Computed values

Formula; Symmetry; System; Method; Remark; Result; experiment
ordered In0.5Ga0.5N; Cm; -; GLLB-SC; -; effective mass of electrons 0.09 m₀; -
AlGaO4Zn; R3m; -; PET-MAD-S 1.6 (machine-learned potential); -; lowest optical phonon frequency at Γ (imaginary shown as negative) 109.6 cm⁻¹; -
B3AsSb2; I-4m2; -; PET-OMat-S (machine-learned potential); -; enthalpy of formation 0.30 eV atom⁻¹; -
ordered Ga0.5Al0.5Sb; P-4m2; -2% biaxial strain parallel to (001); HSE06@PBE; -; calculated bandgap 0.87 eV; -
ordered Ge1.5Si1.5N4; Pm; -1% biaxial strain parallel to (100); SevenNet-l3i5 (machine-learned potential); -; "total energy per atom referenced to zero strain 2.620 meV per atom; average in-plane stress (tensile positive) -3.636 GPa"; -
LuTaO4; P-4m2; at 3 GPa; PBEsol; -; atomic volume 10.7 Å³ per atom; LuTaO4 (P2/c) at ambient pressure: volume 11.92 Å³/atom (diffraction)
HgOsTaZn; P4mm; under an applied pressure of 8 GPa; PBEsol; -; "density of states within about 0.2 eV of the Fermi energy 0.502 states/eV per atom; ⟨vF⟩ 4.495 10⁵ m/s"; -
GeMg2O4Zn; Amm2; -; PBE; -; "theoretical density 3.734 g/cm3; nearest-neighbor distance averaged over all atoms 2.008 Å; cell length a 3.346 Å; b-axis length 8.044 Å; unit-cell parameter c 8.282 Å; mean distance between the germanium site and the 4 closest atoms 2.184 Å"; -
Fe3TlO4; I4/m; -; PBE+U; -; maximum spin magnetic moment on a single atom 3.760 Bohr magnetons; -
arsenopyrite-type cobalt diantimonide; -; -; PBE; -; "density of states within about 0.4 eV of the Fermi energy 0.309 states/eV per atom; E − E(Pnnm) -8.53 meV per atom"; -
GaInS3; Cm; using the InGaSe3 cell parameters; LDA; -; "nearest-neighbor distance averaged over all atoms 2.450 Å; d_avg (S site to first-shell neighbours) 2.552 Å"; -
hexagonal zinc selenide; -; -; PET-MAD-S 1.6+D3(BJ) (machine-learned potential); -; lowest optical phonon frequency at Γ (imaginary shown as negative) 53.45 cm⁻¹; -
O6Pb2SnZr; Fm-3m; -; PBE; -; enthalpy of formation -1.87 eV atom⁻¹; -
CuPt-ordered In0.5Ga0.5Sb; R3m; -; MACE-MPA-0 (machine-learned potential); -; bulk modulus K 45 GPa; -
ordered ScTa0.5Nb0.5O4; I-4; -3% biaxial strain parallel to (001); PBE0; -; calculated bandgap 5.85 eV; -
Al2BaO6Zr; P2_1/m; using the BaAl2TiO6 cell parameters; PBEsol; -; "nearest-neighbor distance averaged over all atoms 1.859 Å; mean distance between the zirconium site and the 4 closest atoms 2.007 Å"; -
BiGaN2; P4/mmm; -; r2SCAN; -; calculated bandgap 0.00 eV; -
brookite (titanium dioxide); -; uniaxial strain ε = -1% along [010]; SevenNet-l3i5 (machine-learned potential); -; "total energy per atom referenced to zero strain 0.560 meV per atom; uniaxial tensile stress (negative in compression) -1.638 GPa"; -
CrMo7N8; Pmm2; -; PBEsol; -; "cell length a 2.811 Å; b-axis length 11.21 Å; unit-cell parameter c 4.869 Å; theoretical density 9.046 g/cm3; nearest-neighbor distance averaged over all atoms 2.115 Å; shortest Mo nearest-neighbour distance 2.103 Å"; -
MoWS6; P4mm; -; LDA; -; density of states within about 0.2 eV of the Fermi energy 0.275 states/eV per atom; -
ordered Ge0.125Si0.875C; P3m1; uniaxial strain ε = -0.75% along [0001]; PET-OMAD-S (machine-learned potential); -; atomic volume 10.5 Å³ per atom; -
B5CCe; P4mm; -; MACE-MPA-0 (machine-learned potential); -; "VRH shear modulus G 103.5 GPa; VRH-averaged elastic modulus E 267.5 GPa; elastic constant C11 445.1 GPa; elastic constant C12 113.0 GPa; elastic constant C13 84.62 GPa; elastic constant C33 475.8 GPa"; -
lanthanum yttrium oxide; P-3m1; (10-10) biaxial strain, ε∥ = +1%, ε⊥ = 0; PBEsol; without LO-TO splitting; top zone-centre optical mode 535 cm⁻¹; -
TiReGe; P-62m; +1% uniaxial strain along [11-20]; r2SCAN; -; "total energy per atom referenced to zero strain 1.244 meV per atom; uniaxial tensile stress (negative in compression) 2.724 GPa"; -
15R-zinc sulphide; -; -; HSE06; -; calculated bandgap 3.49 eV; ZnS (zincblende, F-43m): band gap 3.8 eV (direct)
1T-hafnium disulfide; -; -; LDA; -; lowest optical phonon frequency at Γ (imaginary shown as negative) 152.5 cm⁻¹; -
In2PAs; P-4m2; +3% uniaxial strain along [001]; GFN1-xTB (tight binding); -; lowest optical phonon frequency at Γ (imaginary shown as negative) 36.41 cm⁻¹; -
S6Sn2V; -; sheet; HSE06; -; maximum spin magnetic moment on a single atom 1.280 Bohr magnetons; -
CdZnSe2; P-4m2; -; PBE; -; bulk modulus K 55 GPa; -
RhRu5; Pmm2; +1% biaxial strain parallel to (001); PBE; -; "cell length a 2.750 Å; b-axis length 13.02 Å; unit-cell parameter c 4.691 Å; theoretical density 12.03 g/cm3; nearest-neighbor distance averaged over all atoms 2.665 Å; shortest Ru nearest-neighbour distance 2.651 Å"; -
O8Si3Ti; P-4m2; -; PET-OMat-S (machine-learned potential); -; atomic volume 19.0 Å³ per atom; -
CoO2Zn; P3m1; -1% biaxial strain parallel to (0001); LDA; not the ground state; "⟨vF⟩ 1.487 10⁵ m/s; spin polarisation near the Fermi level -43.49 %; maximum spin magnetic moment on a single atom 2.140 Bohr magnetons; total energy per atom referenced to zero strain 1.655 meV per atom; average in-plane stress (tensile positive) -2.269 GPa"; -